{"compound": "Ag₃K₅F₁₂", "space_group": "P-1, #2", "method": "r²SCAN", "remark": "the magnetic order is undecided", "maximum on-site magnetic moment [μB]": 0.59, "magnetisation μ0M [T]": 0.00, "magnitude of the spin polarisation P at the Fermi energy [%]": 43, "min(E_non-FM) − EFM [meV per magnetic atom]": -1}
{"compound": "LiMgTiOsO6", "space_group": "R3", "method": "r²SCAN", "signed distance to the hull of all other phases (positive above) [meV atom⁻¹]": 52}
{"compound": "Fe₂Ba₂O₅", "space_group": "R-3m, #166", "method": "r²SCAN", "theoretical density [g/cm^3]": 5.22, "signed distance to the hull of all other phases (positive above) [meV atom⁻¹]": 50, "cohesive energy (E_coh) [eV per atom]": 5.34}
{"compound": "Fe₂O₃", "space_group": "C2, #5", "method": "a learned potential, quasi-harmonic to first order, on a structure that the potential relaxed and DFT didn't", "average linear thermal expansion coefficient at room temperature (machine-learning potential) [ppm/K]": 5.4, "mean linear thermal expansion coefficient from 300 to 1000 K predicted by a machine-learning potential [ppm/K]": 6.9, "Grüneisen parameter γ at room temperature (MLIP)": 0.96, "(∂P/∂T)_V at room temperature from a machine-learned interatomic potential [MPa/K]": 2.82, "experiment": "Fe2O3 (corundum, R-3c): linear thermal expansion coefficient 12.3 10⁻⁶/K; Fe2O3 (α, R-3c): Grüneisen parameter 1.99"}
{"compound": "GdOF", "space_group": "Cm, #8", "method": "r²SCAN", "remark": "the magnetic order is undecided", "maximum on-site magnetic moment [μB]": 6.85, "magnetisation μ0M [T]": 0.00, "min(E_non-FM) − EFM [meV per magnetic atom]": -4}
{"compound": "BaSi₂", "space_group": "P6/mmm, #191", "method": "r²SCAN", "formation energy [eV per atom]": -0.4, "experiment": "BaSi2 (Pnma): formation enthalpy -140 kJ/mol (powder, Knudsen effusion vapour pressures)"}
{"compound": "HfNiB4", "space_group": "Cmmm", "method": "r²SCAN", "atomic volume [Å^3/atom]": 9}
{"compound": "defect chalcopyrite Al₂ZnSe₄", "method": "r²SCAN", "clamped-ion permittivity ε∞ computed with the r2SCAN functional": 5.72}